First-principles data

We ran MACE-MPA-0 (machine-learned potential) on Mn₄FeCoGe₂ [P4̄m2, no. 115] (1/1 SL) and found that its atomic volume is 12 Å^3/atom.
We ran PET-OMat-S (machine-learned potential) on La2CoPdGe4Si2 [P4mm] (1 + 1 superlattice) and found that its atomic volume is 19 Å^3/atom.
When SrAuP [I-4m2] is calculated with r²SCAN, the atomic volume is 23 Å^3/atom.
We ran HSE on HfZrTiAlN [Amm2, no. 38] (1/1 SL) and found that its atomic volume is 16 Å^3/atom.
We ran r²SCAN on Y₆Ga₂CN [P4/mmm, no. 123] (1/1 SL) and found that its atomic volume is 22 Å^3/atom.
When Co₃Pt [Pmmn, no. 59] is calculated with GGA-PBEsol, the atomic volume is 12 Å^3/atom.
We ran GGA-PBEsol on orthorhombic ruthenium diboride and found that its atomic volume is 9 Å^3/atom. Experiment gives it a volume of 8.97 Å³/atom (diffraction).
When chalcopyrite ZnSiP2 [I-42d] is calculated with HSE, the atomic volume is 19 Å^3/atom.
We ran HSE on BaSnN₂ [I4̄2d, no. 122] and found that its atomic volume is 18 Å^3/atom.
When magnesium tin nitride (MgSnN₂) [Cm, no. 8] is calculated with HSE, the atomic volume is 14 Å^3/atom.
We ran PET-OMAD-S (machine-learned potential) on hcp indium metal and found that its atomic volume is 26 Å^3/atom. Measurements on In (I4/mmm) find a volume of 25.49 Å³/atom (diffraction).
We ran r²SCAN on Ba₂SrMgS₄ [P2/m, no. 10] and found that its atomic volume is 28 Å^3/atom.